First-principles data

crystal	symmetry	system	theory	remark	result	observed
Y3AlN4	C2/m	-	PBE	-	D_calc 5.443 g/cm³; average nearest-neighbor distance ⟨dNN⟩ 2.305 Å; lattice parameter a 11.05 Å; b 3.333 Å; c lattice constant 5.861 Å; lattice parameter β (conventional cell) 98.82 deg	-
β-Sn	I41/amd	at a pressure of 3 GPa	PBE	-	DOS near EF (about ±0.2 eV) 0.438 states/eV per atom; ⟨vF⟩ 13.38 10⁵ m/s; unscreened plasma energy averaged over polarisation directions 9.537 eV; ab-plane unscreened plasma frequency 9.775 eV; c-axis Drude plasma frequency 9.043 eV; ρ × λ (directional average) 8.028 10⁻¹⁶ Ω m²	-
monoclinic Zr2Mo5CrN8	P2/m	+3.6% equibiaxial strain in (001)	PBEsol	-	cell volume per atom 11 A^3/atom	-
tetragonal Ca3In2	P4/mbm	-	PBE	without LO-TO splitting	highest phonon wavenumber at q = 0 (without LO–TO splitting) 179 cm⁻¹	-
rhombohedral TaVMoC2	R3m	-	PET-OMAD-S (machine-learned potential)	-	ΔHf -0.5 eV atom⁻¹	-
tetragonal HfZrO4	P-4m2	-	SevenNet-0 (machine-learned potential)	-	ΔHf -3.4 eV atom⁻¹	-
In3AlGa2P6	P31m	+2% biaxial strain in the (0001) plane	HSE06@PBE	-	calculated Eg 1.5 eV	-
In2GaAlSe6	-	2D form, +3% in-plane biaxial strain	revPBE+D3(BJ)	-	ionisation energy 5.6 eV	-
rhombohedral La2Au4CdGe	R-3m	+2.4% equibiaxial strain in (10-10)	PET-OMat-S (machine-learned potential)	-	elastic strain energy 5.308 meV/atom; average in-plane stress (tensile positive) 1.515 GPa	-
orthorhombic ZnSiO3	Ibam	-	PBE	-	calculated direct gap Eg,dir 3.538 eV	-
HfSnSeS3	-	2D form, ΔL/L0 = +1.6% along the in-plane direction orthogonal to a shortest lattice vector, other dimensions clamped	PBE	-	elastic strain energy 1.634 meV/atom; uniaxial stress (tension positive) 0.894 N/m	-
monoclinic ZrSi2N4	Pm	-	GFN1-xTB (tight binding)	-	cell volume per atom 13 A^3/atom	-
trigonal NbWSe4	P-3m1	-	optB88-vdW	doubtful: it includes the strain energy of another functional's geometry	ΔHf -0.7 eV atom⁻¹	-
orthorhombic AuTe2I	Pmma	-	LAK	-	calculated Eg 0.0 eV	-
trigonal TaSn2Se6	P-3m1	+2% equibiaxial strain in (0001)	optB88-vdW	-	cell volume per atom 27 A^3/atom	-
monoclinic Si	C2/m	+0.8% equibiaxial strain in (001)	PBE	-	cell volume per atom 21 A^3/atom	unstrained Si (Fd-3m): volume 20.02 Å³/atom (300 K, diffraction)
orthorhombic CsSnClI2	Pmmm	-0.5% equibiaxial strain in (001)	PBEsol	-	cell volume per atom 40 A^3/atom	-
tetragonal TiNiAl2	I4/mmm	-	PBEsol	-	DOS near EF (about ±0.2 eV) 1.042 states/eV per atom; ⟨vF⟩ 2.043 10⁵ m/s; maximum site-projected spin moment 0.015 μ_B	-
rhombohedral SnSi4Ge5	R3m	-1% equibiaxial strain in (0001)	AM05	-	calculated Eg 0.0 eV	-
orthorhombic SiO2	Ima2	-2.4% equibiaxial strain in (001)	non-SCC DFTB (tight binding)	-	cell volume per atom 16 A^3/atom	unstrained SiO2 (P3121): volume 12.58 Å³/atom (diffraction)
Ag2InGaTe4	Fmm2	+1.2% uniaxial strain along [010]	LDA	-	elastic strain energy 0.515 meV/atom; axial stress under uniaxial loading (tensile positive) 0.512 GPa	-
rhombohedral Al2O3	R-3	-0.8% equibiaxial strain in (0001)	PBE	-	calculated direct gap Eg,dir 5.960 eV	unstrained Al2O3 (α, R-3c): band gap 8.8 eV (300 K)
trigonal InGaN2	P3m1	-1.5% equibiaxial strain in (11-20)	PBEsol	-	cell volume per atom 13 A^3/atom	-
orthorhombic AlAg2Ni	Pmm2	at a pressure of 12 GPa	PET-OMat-S (machine-learned potential)	-	cell volume per atom 14 A^3/atom	-